Calculated properties

orthorhombic Ba2Cd2Au4ZnCu (space group C222, #21)
functional: DFT (PBEsol)
remark: doubtful
density of states within about 0.2 eV of the Fermi energy: 0.385 states/eV per atom

tetragonal MnPd8 intermetallic (space group I4/mmm, #139)
functional: HSEsol
density of states within about 0.2 eV of the Fermi energy: 0.447 states/eV per atom
spin polarisation near the Fermi level: -56.54 %
maximum local spin moment: 4.388 μB

D019 Fe3Sn (space group P63/mmc), +0.5% uniaxial strain along [1-100]
functional: DFT (PBEsol)
density of states within about 0.2 eV of the Fermi energy: 0.647 states/eV per atom
spin polarisation near the Fermi level: -6.96 %
maximum local spin moment: 2.247 μB
E_strained − E_unstrained: 0.169 meV per atom
uniaxial stress (+ tensile, − compressive): 0.734 GPa
experimental value: unstrained Fe3Sn (P63/mmc): ordered moment 2.2 μB (for Fe, saturation magnetisation)

tetragonal PdNiCu4 intermetallic (space group P4/mmm, #123)
functional: DFT-LDA
density of states within about 0.2 eV of the Fermi energy: 0.444 states/eV per atom

orthorhombic In2Ga2N3As (space group Pmm2, #25), +1.2% isotropic strain within the (010) plane
functional: DFT-LDA
density of states within about 0.2 eV of the Fermi energy: 0.115 states/eV per atom
E_strained − E_unstrained: 3.177 meV per atom
average in-plane stress (σxx + σyy)/2 (tensile > 0): 2.674 GPa

rhombohedral CuAl4 intermetallic (space group R-3m, #166), same cell size and shape as AgAl4
functional: BEEF-vdW
density of states within about 0.2 eV of the Fermi energy: 0.408 states/eV per atom
direction-averaged ωp: 8.845 eV
in-plane Drude plasma frequency: 9.137 eV
c-axis Drude plasma frequency: 8.229 eV
direction-averaged resistivity scaling figure of merit (ρ0λ): 7.700 10⁻¹⁶ Ω m²
bulk resistivity × MFP, basal plane: 7.210 10⁻¹⁶ Ω m²

tetragonal Y2RhSi2 (yttrium rhodium silicide) (space group P4/mbm, #127)
functional: hybrid DFT (HSE06)
density of states within about 0.2 eV of the Fermi energy: 0.404 states/eV per atom

tetragonal YCdCu intermetallic (space group I4mm, #107)
functional: r2SCAN+SOC
density of states within about 0.2 eV of the Fermi energy: 0.599 states/eV per atom
average electron speed at the Fermi level: 5.250 10⁵ m/s

Ba2MgCd3Ge4 (space group C222), +0.5% biaxial strain in the (001) plane
functional: vdW-DF-C09
remark: doubtful
density of states within about 0.2 eV of the Fermi energy: 0.343 states/eV per atom

Zr2TiAg (space group P42/mmc)
functional: DFT-LDA
density of states within about 0.2 eV of the Fermi energy: 1.370 states/eV per atom

orthorhombic V5Zn intermetallic (space group Cmmm, #65), same cell size and shape as V5Au
functional: DFT (r2SCAN)
density of states within about 0.2 eV of the Fermi energy: 0.999 states/eV per atom

HfV3C2N2 (space group P3m1)
functional: DFT (PBEsol)
density of states within about 0.2 eV of the Fermi energy: 0.742 states/eV per atom
arithmetic mean of the Voigt and Reuss shear moduli: 167.8 GPa
VRH-averaged elastic modulus E: 421.6 GPa
elastic constant C11: 474.9 GPa
elastic constant C12: 101.6 GPa
elastic constant C13: 235.9 GPa

CaLaPdAu (space group Amm2), on the lattice of CaLaPdCu
functional: HSEsol
density of states within about 0.2 eV of the Fermi energy: 0.509 states/eV per atom
average electron speed at the Fermi level: 4.929 10⁵ m/s

monoclinic RuIrCuAl3 intermetallic (space group P2/m, #10)
functional: DFT (r2SCAN)
density of states within about 0.2 eV of the Fermi energy: 0.382 states/eV per atom
direction-averaged ωp: 5.639 eV
direction-averaged resistivity scaling figure of merit (ρ0λ): 12.44 10⁻¹⁶ Ω m²

orthorhombic Nb3B4 (niobium boride) (space group Immm, #71), +1.5% shear, axes [010] and [001]
functional: r2SCAN+SOC
density of states within about 0.2 eV of the Fermi energy: 0.285 states/eV per atom
E_strained − E_unstrained: 1.760 meV per atom
shear stress component: 3.593 GPa

tetragonal AgCu2Pt intermetallic (space group I-4m2, #119)
functional: DFT (r2SCAN)
density of states within about 0.2 eV of the Fermi energy: 0.318 states/eV per atom
direction-averaged ωp: 6.715 eV
in-plane Drude plasma frequency: 6.753 eV
c-axis Drude plasma frequency: 6.639 eV
direction-averaged resistivity scaling figure of merit (ρ0λ): 9.659 10⁻¹⁶ Ω m²
bulk resistivity × MFP, basal plane: 9.631 10⁻¹⁶ Ω m²

tetragonal Ta2MoGa intermetallic (space group P4/mmm, #123)
functional: WC
density of states within about 0.2 eV of the Fermi energy: 0.629 states/eV per atom

TaMoS3Te (space group P3m1)
functional: HSE06+D3(BJ)
density of states within about 0.2 eV of the Fermi energy: 0.346 states/eV per atom
arithmetic mean of the Voigt and Reuss shear moduli: 43.41 GPa
VRH-averaged elastic modulus E: 107.9 GPa
elastic constant C11: 219.6 GPa
elastic constant C12: 55.33 GPa
elastic constant C13: 13.19 GPa

hexagonal Zr4AlAsN2 (space group P-6m2, #187)
functional: AM05
density of states within about 0.2 eV of the Fermi energy: 0.336 states/eV per atom

NbTi2Mo5 (space group I4/mmm)
functional: hybrid DFT (HSE06)
density of states within about 0.2 eV of the Fermi energy: 0.957 states/eV per atom

tetragonal NbSiAs (space group P4/nmm, #129), -1% isotropic strain within the (110) plane
functional: DFT (r2SCAN)
density of states within about 0.2 eV of the Fermi energy: 0.182 states/eV per atom
direction-averaged ωp: 2.226 eV
direction-averaged resistivity scaling figure of merit (ρ0λ): 46.64 10⁻¹⁶ Ω m²
E_strained − E_unstrained: 4.079 meV per atom
average in-plane stress (σxx + σyy)/2 (tensile > 0): -4.135 GPa

orthorhombic YNiB2 (yttrium nickel boride) (space group Amm2, #38), 2 GPa
functional: HISS
density of states within about 0.2 eV of the Fermi energy: 0.317 states/eV per atom
average electron speed at the Fermi level: 4.340 10⁵ m/s

orthorhombic Cu2GeSe3 (space group Imm2)
functional: TM
density of states within about 0.2 eV of the Fermi energy: 0.138 states/eV per atom

orthorhombic Nb5Pt intermetallic (space group Cmmm, #65)
functional: DFT (PBEsol)
density of states within about 0.2 eV of the Fermi energy: 0.780 states/eV per atom
arithmetic mean of the Voigt and Reuss shear moduli: 75.54 GPa
VRH-averaged elastic modulus E: 202.0 GPa
νH: 0.337
polycrystalline longitudinal sound velocity: 5.350 km s⁻¹
aggregate shear-wave velocity VS: 2.651 km s⁻¹

ZrCoNiSi2 (space group I-4m2)
functional: AM05
density of states within about 0.2 eV of the Fermi energy: 0.776 states/eV per atom
spin polarisation near the Fermi level: 4.62 %
maximum local spin moment: 0.124 μB

antiperovskite Sc3InN (space group Pm-3m), -2% uniaxial strain along [111]
functional: mBEEF
density of states within about 0.2 eV of the Fermi energy: 0.485 states/eV per atom
E_strained − E_unstrained: 5.179 meV per atom
uniaxial stress (+ tensile, − compressive): -4.233 GPa

V2AlC MAX phase (space group P63/mmc, #194)
functional: optB88-vdW
density of states within about 0.2 eV of the Fermi energy: 0.589 states/eV per atom

orthorhombic MgCa2Pt2 intermetallic (space group Immm, #71)
functional: revTPSS
density of states within about 0.2 eV of the Fermi energy: 0.405 states/eV per atom

LaCoAl5 (space group P4/mmm)
functional: optB88-vdW
density of states within about 0.2 eV of the Fermi energy: 0.274 states/eV per atom

orthorhombic Ta3Mn intermetallic (space group Cmmm, #65), same cell size and shape as W3Mn
functional: r2SCAN+rVV10
density of states within about 0.2 eV of the Fermi energy: 0.762 states/eV per atom
average electron speed at the Fermi level: 4.796 10⁵ m/s

tetragonal TaNbRu intermetallic (space group I4mm, #107)
functional: DFT (PBEsol)
density of states within about 0.2 eV of the Fermi energy: 0.920 states/eV per atom
average electron speed at the Fermi level: 3.911 10⁵ m/s
arithmetic mean of the Voigt and Reuss shear moduli: 66.50 GPa
VRH-averaged elastic modulus E: 182.8 GPa
elastic constant C11: 307.2 GPa
elastic constant C12: 258.5 GPa

A15 V3Au, +1.6% isotropic strain within the (110) plane
functional: DFT (r2SCAN)
density of states within about 0.2 eV of the Fermi energy: 1.626 states/eV per atom
E_strained − E_unstrained: 6.710 meV per atom
average in-plane stress (σxx + σyy)/2 (tensile > 0): 4.719 GPa